Computed values

compound  space group  case  theory  remark  result  lab value
CoGe₂Zr₂  C2/m  -  PBEsol  -  volume 16.4 Å3/atom  -
C₁₂H₁₂N₂Te₂  P-1  2 GPa  rVV10  -  volume 10.1 Å3/atom  C12H12N2Te2 (P-1) at ambient pressure: volume = 11.63 Å³/atom (93 K, diffraction)
AsBaPRu₂  I4mm  -  PBEsol+DMFT  -  largest persistent d-electron local moment in the paramagnet 0.031 Bohr magnetons; largest instantaneous d-shell magnetic moment 1.450 Bohr magnetons; ratio of the quasiparticle effective mass to the band mass 1.109  -
Au₃Cu  Pm-3m  (111) plane strained biaxially by +2%, remaining dimensions unchanged  r2SCAN  doubtful  average DOS within approximately ±0.2 eV of the Fermi level 0.322 states/eV per atom; mean magnitude of the group velocity on the Fermi surface 9.173 10⁵ m/s; elastic strain energy 12.04 meV atom⁻¹  -
CaO2  I4/mmm  at 8 GPa  v2-sregTM  -  calculated minimum direct band gap 2.977 eV  -
Cu₃Se₂  Cmcm  -  PET-OMat-S (machine-learned potential)  -  ΔHf -0.04 eV atom⁻¹  Cu3Se2 (P-421m): formation enthalpy = -94.6 kJ/mol (powder, 298.15 K, EMF)
Ag₃Se₄V  Ima2  -  HSE06  -  magnetization M 0.05 Bohr magnetons per atom  -
CaGe₄LaNi₄  P4/mmm  -  optB86b-vdW+SOC  -  average DOS within approximately ±0.2 eV of the Fermi level 0.749 states/eV per atom  -
AgH₄NSe₄W  I-4  -  rev-vdW-DF2  -  CBM effective mass 2.32 m0  -
N₂Zn₃  P-3m1  -  PBEsol  -  average DOS within approximately ±0.2 eV of the Fermi level 0.035 states/eV per atom  -
Mg₃Sn₃TaZn₃Zr₂  P-1  P-1 atomic arrangement with 44% mixed pairs  PBEsol  -  ΔHf -0.20 eV atom⁻¹  -
CSi₂Sn  Ama2  -  PBEsol  -  average DOS within approximately ±0.2 eV of the Fermi level 0.300 states/eV per atom  -
Cd₂HgSe₂Te  Cm  -  HSE06  -  volume 31.2 Å3/atom  -
As₂Ga₃N  I-4m2  -  r2SCAN  -  volume 18.4 Å3/atom  -
RuP  Pnma  -  PBEsol  -  ΔHf -0.64 eV atom⁻¹  -
I₄KSb  C2/m  biaxially strained by +1.5% in the (100) plane  r2SCAN+D3(BJ)  -  elastic strain energy 1.254 meV atom⁻¹; mean in-plane normal stress in the tension-positive convention 0.319 GPa  -
LiCu3ZrTe4  P-43m  +3.6% shear strain between [001] and [110]  HSE06  -  calculated minimum direct band gap 2.621 eV; median optical excitation energy 4.970 eV; elastic strain energy 1.628 meV atom⁻¹; shear stress 0.562 GPa  -
α-Mg₂O₇P₂  P2₁/c  -  r2SCAN  -  volume 10.9 Å3/atom  volume = 10.84 Å³/atom (diffraction)
AsSe₄Tl₃Zn  P1  biaxially strained by -0.5% in the (001) plane  HSE06  -  calculated bandgap 0.75 eV  -
CdSSn  Cmcm  1 GPa  optB88-vdW  -  volume 24.8 Å3/atom  -
La2Y3LuO9  P3m1  -  HSE06  -  calculated minimum direct band gap 5.561 eV  -
Bi2O2S  Pnnm  at 3 GPa  HSE06  doubtful: the cell's symmetry or starting geometry may have kept it from a lower structure  longest S–X distance (X = first-shell neighbor) 3.790 Å; ΔV/V0 -4.864 %  -
AgCuCdSiTe4  I-4  +1.6% biaxial strain in the (001) plane, other dimensions held  r2SCAN  -  calculated minimum direct band gap 0.505 eV  -
Cd₃NiTi₈  P4/mmm  -  PBEsol  -  elastic constant C33 145.0 GPa; elastic constant C44 73.55 GPa; Poisson's ratio νH in the Hill approximation 0.310; polycrystalline longitudinal sound velocity 5.204 km/s; polycrystalline shear wave velocity 2.730 km/s; ΘD (elastic) 354.9 K  -